crystal	space group	measured	functional	cell volume per atom [Å³ per atom]
PtSTe	P63mc	-	PBE+D3(BJ)	20.5
NbPO5	P4/nmm	NbPO5 (P4/n): volume = 11.97 Å³/atom (298 K, diffraction)	MACE-MPA-0 (machine-learned potential)	12.8
Sn3Si2GeO12	P1	-	MACE-MPA-0 (machine-learned potential)	16.1
SnHfSeS3	C2/m	-	r2SCAN+rVV10	23.8
Ni4SiGeO8	F-43m	-	PBE	9.9
AlInYN3	P3m1	-	r²SCAN	11.8
In3AlN4	P-43m	-	PET-OMat-S (machine-learned potential)	14.5
ZnMgSe2	P-4m2	-	PET-MAD-S 1.6 (machine-learned potential)	24.5